GGA-PBEsol run on Au₂NiRhO₄ (space group R-3m), 2/2 SL finished: average DOS within approximately ±0.4 eV of the Fermi level = 0.371 states/eV per atom, spin polarisation of the electronic states near the Fermi level = 33.56 %, maximum site-projected spin moment = 0.709 μ_B
HSE12s run on CeIrSi (space group I41md) finished: average DOS within approximately ±0.4 eV of the Fermi level = 0.789 states/eV per atom
rev-vdW-DF2 run on scandium(III) selenide, two-dimensional structure, parallel-stacked bilayer, Se on top of Se finished: conduction band minimum below the vacuum level = 5.13 eV
HSE run on 3R-silver indium oxide finished: lattice parameter along the a axis = 3.300 Å, length of lattice vector c = 18.90 Å, volumetric mass density = 7.115 g/cm3, average nearest-neighbour interatomic distance = 2.108 Å, mean In–neighbor distance (6 nearest neighbors) = 2.184 Å; vs experimental value: a = 3.277, c = 18.878 Å (diffraction)
r²SCAN run on NbRuIrCu (space group Pmmm) finished: heat of formation = -0.27 eV per atom
r²SCAN run on Ti₂TaMoGeSi (space group Pm), 2/2 SL finished: mean atomic volume = 15.5 A^3/atom
r²SCAN run on Sr₂Pd₂Ga (space group Fdd2) finished: lattice parameter along the a axis = 10.30 Å, unit cell dimension b = 15.85 Å, length of lattice vector c = 5.949 Å, volumetric mass density = 6.263 g/cm3, average nearest-neighbour interatomic distance = 2.796 Å, mean Sr–neighbor distance (15 nearest neighbors) = 3.505 Å
DFT-LDA run on LiAu₂ (space group Fd-3m) (remark: doubtful: it includes the strain energy of another functional's geometry) finished: heat of formation = -0.30 eV per atom
PET-OMAD-S (machine-learned potential) run on MgZn₃Hg₂TeSSe₄ (space group Cm), 1/1 SL finished: Debye temperature (elastic) = 197.5 K
v2-sregTM run on Sc4Ru2LiCu (space group P4/mmm), 1 + 1 superlattice finished: average DOS within approximately ±0.4 eV of the Fermi level = 0.596 states/eV per atom
PET-MAD-S 1.6 (machine-learned potential) run on YOs₂ (space group Fd-3m) finished: G_Hill = 50.01 GPa, Young's modulus (Voigt–Reuss–Hill average) = 136.8 GPa, elastic stiffness constant C11 = 218.3 GPa, elastic stiffness constant C12 = 150.6 GPa, elastic stiffness constant C44 = 64.94 GPa, isotropic Poisson ratio (VRH) = 0.368
MS-B86bl run on rock-salt cadmium sulfide finished: calculated energy band gap = 0.53 eV; vs experimental value: CdS (wurtzite, P63mc): band gap = 2.45 eV (direct)
HSE run on ZrCoGe (space group Pnma) finished: mean atomic volume = 15.2 A^3/atom
GGA-PBEsol run on Nb₂Te₂S (space group C2/m) finished: heat of formation = -0.71 eV per atom
GGA-PBEsol run on LaPdGa₂Ge (space group Imm2) finished: mean atomic volume = 19.0 A^3/atom
r²SCAN run on Nb₂NiPtGe₂ (space group Pmc2₁), 1/1 SL finished: average DOS within approximately ±0.4 eV of the Fermi level = 0.579 states/eV per atom